Simulation summary

At the DFT (PBE) level, monoclinic AlTaO4 (aluminum orthotantalate) in C2/m, No. 12 (P-1 configuration, 65% heteroatomic pairs) shows a volume of 12.8 Å³ per atom. In the lab, AlTaO4 (Pbcn) shows a volume of 10.06 Å³/atom (diffraction).
At the DFT (PBEsol) level, rhombohedral ordered Sc0.4In0.4Ga0.2N in R3m, No. 160 (biaxially strained by +0.5% in the (0001) plane) shows a volume of 11.5 Å³ per atom.
According to DFT-LDA, trigonal ordered VS0.5Se1.5 in P3m1, No. 156 (biaxially strained by +2% in the (0001) plane) has a volume of 18.6 Å³ per atom.
At the DFT (PBE) level, CuAu-ordered In0.5Ga0.5Sb shows a volume of 33.2 Å³ per atom.